First-principles data

B2 WMo [Pm-3m, cubic] was studied in DFT (PBEsol), where its cell length a equals 3.142 Å, its density equals 14.98 g/cm^3 and its avg. NN distance rNN equals 2.721 Å.
rock-salt LaP (at 8 GPa) was studied in DFT (PBEsol), where its cell length a equals 5.808 Å, its density equals 5.760 g/cm^3, its avg. NN distance rNN equals 2.904 Å, its minimum distance from La to its nearest neighbors equals 2.904 Å, its largest La–ligand distance in the first coordination shell equals 2.904 Å and its relative change in volume ΔV/V0 equals -8.312 %. In experiments on LaP (Fm-3m) at ambient pressure, the density is 5.22 g/cm³. In experiments on LaP (rock-salt, Fm-3m) at ambient pressure, a = 6.01 Å.
Within DFT (PBEsol), Ca2N [R-3m, rhombohedral] (at 3 GPa) is found to have a cell length a of 3.494 Å, a cell parameter along the c axis of 18.30 Å, a density of 2.425 g/cm^3, an avg. NN distance rNN of 2.370 Å, a minimum distance from Ca to its nearest neighbors of 2.370 Å and a largest Ca–ligand distance in the first coordination shell of 2.370 Å. Experiment gives Ca2N (R-3m) at ambient pressure a = 3.62 Å.
Within DFT (PBEsol), galena (PbS) (at 1 GPa) is found to have a cell length a of 5.867 Å, a density of 7.868 g/cm^3, an avg. NN distance rNN of 2.934 Å, a minimum distance from S to its nearest neighbors of 2.934 Å, a largest S–ligand distance in the first coordination shell of 2.934 Å and a relative change in volume ΔV/V0 of -1.547 %. Experimentally, PbS (cubic, Fm-3m) at ambient pressure has a = 5.91 Å and a density of 7.5 g/cm³.
γ-CuBr [F-43m, cubic] was studied in DFT (PBEsol), where its cell length a equals 5.589 Å, its density equals 5.458 g/cm^3, its avg. NN distance rNN equals 2.420 Å and its average distance d_avg from Br to the 4 nearest atoms equals 2.420 Å. Measurements on it find a = 5.68 Å (cubic) and a density of 5 g/cm³.
MgZn2O3 [I-4m2, tetragonal] (+1.5% uniaxial strain along [001]) was studied in DFT (PBEsol), where its cell length a equals 3.218 Å, its cell parameter along the c axis equals 13.71 Å, its density equals 4.748 g/cm^3, its avg. NN distance rNN equals 1.971 Å, its minimum distance from O to its nearest neighbors equals 1.967 Å and its largest O–ligand distance in the first coordination shell equals 1.979 Å.
rock-salt TaC [Fm-3m, cubic] (at 8 GPa) was studied in DFT (PBEsol), where its cell length a equals 4.407 Å, its density equals 14.97 g/cm^3, its avg. NN distance rNN equals 2.204 Å, its minimum distance from C to its nearest neighbors equals 2.204 Å, its largest C–ligand distance in the first coordination shell equals 2.204 Å and its relative change in volume ΔV/V0 equals -2.200 %. As measured, TaC (cubic, Fm-3m) at ambient pressure has a density of 14.5 g/cm³ (293 K). As measured, TaC (face-centred cubic, Fm-3m) at ambient pressure has a = 4.455 Å.
Within DFT (PBEsol), L10 AuCu [P4/mmm] (at 3 GPa) is found to have a cell length a of 2.810 Å, a cell parameter along the c axis of 3.540 Å, a density of 15.47 g/cm^3, an avg. NN distance rNN of 2.661 Å, a minimum distance from Au to its nearest neighbors of 2.661 Å and a largest Au–ligand distance in the first coordination shell of 2.810 Å. Experimentally, AuCu (tetra-auricupride, P4/mmm) at ambient pressure has a density of 15.03 g/cm³. Experimentally, AuCu (P4/mmm) at ambient pressure has a = 2.8, c = 3.67 Å (diffraction).
Within DFT (PBEsol), CaCN2 [R-3m, rhombohedral] (-0.75% biaxial strain in the (0001) plane) is found to have a cell length a of 3.629 Å, a cell parameter along the c axis of 14.83 Å, a density of 2.359 g/cm^3, an avg. NN distance rNN of 1.534 Å, a minimum distance from C to its nearest neighbors of 1.234 Å and a largest C–ligand distance in the first coordination shell of 1.234 Å. Experimentally, unstrained CaCN2 (R-3m) has a = 3.701, c = 14.714 Å (diffraction). Experimentally, unstrained CaCN2 (hexagonal, R-3m) has a density of 2.29 g/cm³ (298 K).
KAsF6 [R-3m, rhombohedral] was studied in DFT (PBEsol), where its cell length a equals 7.453 Å, its cell parameter along the c axis equals 7.204 Å, its density equals 3.277 g/cm^3 and its avg. NN distance rNN equals 1.901 Å. Experimentally, it has a = 7.352, c = 7.235 Å (diffraction).
Within DFT (PBEsol), ScInN2 [P-4m2] (+2% biaxial strain in the (001) plane) is found to have a cell length a of 3.564 Å, a cell parameter along the c axis of 4.684 Å, a density of 5.242 g/cm^3, an avg. NN distance rNN of 2.114 Å, a minimum distance from In to its nearest neighbors of 2.170 Å and a largest In–ligand distance in the first coordination shell of 2.170 Å.
Within DFT (PBEsol), rock-salt SrSe [Fm-3m, cubic] is found to have a cell length a of 6.201 Å, a density of 4.640 g/cm^3, an avg. NN distance rNN of 3.101 Å, a minimum distance from Se to its nearest neighbors of 3.101 Å and a largest Se–ligand distance in the first coordination shell of 3.101 Å. In the lab, SrSe (Fm-3m) shows a = 6.23 Å (cF8) and a density of 4.54 g/cm³.
CdTe was studied in DFT (PBEsol), where its cell length a equals 6.493 Å, its density equals 5.823 g/cm^3, its avg. NN distance rNN equals 2.812 Å, its minimum distance from Te to its nearest neighbors equals 2.812 Å and its largest Te–ligand distance in the first coordination shell equals 2.812 Å. Experiment gives it a = 6.481 Å (zincblende, 298 K) and a density of 5.849 g/cm³.
Within DFT (PBEsol), Rb [Im-3m] is found to have a cell length a of 5.565 Å, a density of 1.647 g/cm^3, an avg. NN distance rNN of 4.820 Å and an average distance d_avg from Rb to the 8 nearest atoms of 4.820 Å. Experimentally, Rb (Im-3m) has a = 5.709 Å (bcc, 292 K) and a density of 1.53 g/cm³ (at STP).
Within DFT (PBEsol), AlB2-type MgB2 (-1.6% biaxial strain in the (11-20) plane) is found to have a cell length a of 3.031 Å, a cell parameter along the c axis of 3.436 Å, a density of 2.763 g/cm^3, an avg. NN distance rNN of 1.982 Å, a minimum distance from Mg to its nearest neighbors of 2.442 Å and a largest Mg–ligand distance in the first coordination shell of 2.466 Å. Experimentally, unstrained MgB2 (P6/mmm) has a density of 2.62 g/cm³ (X-ray density). Experimentally, unstrained MgB2 (hexagonal, P6/mmm) has a = 3.086, c = 3.521 Å.
rock-salt PbSe was studied in DFT (PBEsol), where its cell length a equals 6.098 Å, its density equals 8.384 g/cm^3 and its avg. NN distance rNN equals 3.049 Å. Measurements on it find a = 6.14 Å (cubic) and a density of 8.15 g/cm³ (cubic).
Within DFT (r2SCAN), TiWRuCu [P4mm, tetragonal] is found to have a cell length a of 3.124 Å, a cell parameter along the c axis of 5.870 Å, a density of 11.49 g/cm^3 and an avg. NN distance rNN of 2.588 Å.
Within DFT (PBEsol), α-Ca is found to have a cell length a of 5.455 Å, a density of 1.640 g/cm^3 and an avg. NN distance rNN of 3.857 Å. In the lab, it shows a = 5.571 Å (α, fcc, 298 K) and a density of 1.55 g/cm³ (fc cubic, 293 K).
hcp Ag [P6_3/mmc, hexagonal] was studied in DFT (PBEsol), where its cell length a equals 2.872 Å, its cell parameter along the c axis equals 4.682 Å, its density equals 10.72 g/cm^3, its avg. NN distance rNN equals 2.868 Å, its minimum distance from Ag to its nearest neighbors equals 2.868 Å and its largest Ag–ligand distance in the first coordination shell equals 2.872 Å. Measurements on it find a = 2.93, c = 4.79 Å (diffraction). Measurements on Ag (phase not stated) find a density of 10.5 g/cm³ (293 K, cubic).
SrZn2Sb2 [P-3m1, trigonal] was studied in DFT (PBEsol), where its cell length a equals 4.481 Å, its cell parameter along the c axis equals 7.609 Å, its density equals 5.797 g/cm^3 and its avg. NN distance rNN equals 2.810 Å. As measured, it has a = 4.503, c = 7.721 Å (polycrystal).
Within DFT (r2SCAN), CaPd2As2 [I4/mmm, tetragonal] is found to have a cell length a of 4.302 Å, a cell parameter along the c axis of 10.25 Å, a density of 7.053 g/cm^3 and an avg. NN distance rNN of 2.650 Å. In the lab, it shows a = 4.282, c = 10.088 Å (ThCr2Si2-type, collapsed tetragonal, powder XRD).
Au (at 1.5 GPa) was studied in DFT (PBEsol), where its cell length a equals 4.068 Å, its density equals 19.43 g/cm^3, its avg. NN distance rNN equals 2.877 Å, its minimum distance from Au to its nearest neighbors equals 2.877 Å, its largest Au–ligand distance in the first coordination shell equals 2.877 Å and its relative change in volume ΔV/V0 equals -0.820 %. Measurements on Au (fc cubic, Fm-3m) at ambient pressure find a density of 19.3 g/cm³ (293 K). Measurements on Au (fcc, Fm-3m) at ambient pressure find a = 4.078 Å.
Within DFT (PBEsol), GaBAsSb [R3m] (+2.4% biaxial strain in the (0001) plane) is found to have a cell length a of 3.929 Å, a cell parameter along the c axis of 18.92 Å, a density of 5.462 g/cm^3, an avg. NN distance rNN of 2.243 Å, a minimum distance from Sb to its nearest neighbors of 2.378 Å and a largest Sb–ligand distance in the first coordination shell of 2.637 Å.
rock-salt HfN [Fm-3m] (at 1.5 GPa) was studied in DFT (PBEsol), where its cell length a equals 4.494 Å, its density equals 14.09 g/cm^3, its avg. NN distance rNN equals 2.247 Å, its minimum distance from Hf to its nearest neighbors equals 2.247 Å, its largest Hf–ligand distance in the first coordination shell equals 2.247 Å and its relative change in volume ΔV/V0 equals -0.521 %. In the lab, HfN (Fm-3m) at ambient pressure shows a = 4.52 Å (experimental value quoted from Structure Reports). In the lab, HfN (cubic, Fm-3m) at ambient pressure shows a density of 13.9 g/cm³.
Ni3Sn [P6_3/mmc, hexagonal] was studied in DFT (PBEsol), where its cell length a equals 5.231 Å, its cell parameter along the c axis equals 4.192 Å, its density equals 9.854 g/cm^3 and its avg. NN distance rNN equals 2.533 Å. Experiment gives it a = 5.296 Å (Mg3Cd type, LT, annealed at 700 °C, in Ni-P-Sn multiphase sample, XRD).
half-Heusler LiCdAs [F-43m] was studied in DFT (PBEsol), where its cell length a equals 6.240 Å, its density equals 5.310 g/cm^3, its avg. NN distance rNN equals 2.702 Å and its average distance d_avg from Cd to the 4 nearest atoms equals 2.702 Å.
Within DFT (PBEsol), hexagonal LaCl3 [P6_3/m, hexagonal] (-3% biaxial strain in the (0001) plane) is found to have a cell length a of 7.204 Å, a cell parameter along the c axis of 4.425 Å, a density of 4.095 g/cm^3, an avg. NN distance rNN of 2.861 Å, a minimum distance from Cl to its nearest neighbors of 2.861 Å and a largest Cl–ligand distance in the first coordination shell of 2.934 Å. Experiment gives unstrained LaCl3 (P63/m) a density of 3.95 g/cm³ (298 K). Experiment gives unstrained LaCl3 (hexagonal, P63/m) a = 7.48, c = 4.36 Å.
Within DFT (PBEsol), bcc Li is found to have a cell length a of 3.426 Å, a density of 0.573 g/cm^3 and an avg. NN distance rNN of 2.967 Å. Measurements on it find a = 3.51 Å (bcc, 298 K) and a density of 0.534 g/cm³ (specific gravity).
InBPSb [R3m, rhombohedral] (+1.5% biaxial strain in the (0001) plane) was studied in DFT (PBEsol), where its cell length a equals 3.958 Å, its cell parameter along the c axis equals 19.46 Å, its density equals 5.254 g/cm^3, its avg. NN distance rNN equals 2.199 Å, its minimum distance from P to its nearest neighbors equals 1.951 Å and its largest P–ligand distance in the first coordination shell equals 1.951 Å.
Within DFT (PBEsol), O1-LiTiS2 (+1.6% biaxial strain in the (11-20) plane) is found to have a cell length a of 3.418 Å, a cell parameter along the c axis of 6.254 Å, a density of 3.156 g/cm^3, an avg. NN distance rNN of 2.476 Å, a minimum distance from Li to its nearest neighbors of 2.564 Å and a largest Li–ligand distance in the first coordination shell of 2.578 Å. In experiments on unstrained LiTiS2 (P-3m1), a = 3.455, c = 6.195 Å.
rock-salt KBr [Fm-3m, cubic] was studied in DFT (PBEsol), where its cell length a equals 6.527 Å, its density equals 2.842 g/cm^3 and its avg. NN distance rNN equals 3.264 Å. In the lab, it shows a = 6.59 Å (298 K) and a density of 2.75 g/cm³ (cubic, specific gravity).
MgO (at 3 GPa) was studied in DFT (PBEsol), where its cell length a equals 4.191 Å, its density equals 3.638 g/cm^3, its avg. NN distance rNN equals 2.095 Å, its minimum distance from Mg to its nearest neighbors equals 2.095 Å, its largest Mg–ligand distance in the first coordination shell equals 2.095 Å and its relative change in volume ΔV/V0 equals -1.820 %. In experiments on MgO (NaCl type, Fm-3m) at ambient pressure, a = 4.21 Å (273 K, regression of lattice parameter data, value at 0 C). In experiments on MgO (periclase, Fm-3m) at ambient pressure, the density is 3.6 g/cm³ (298 K).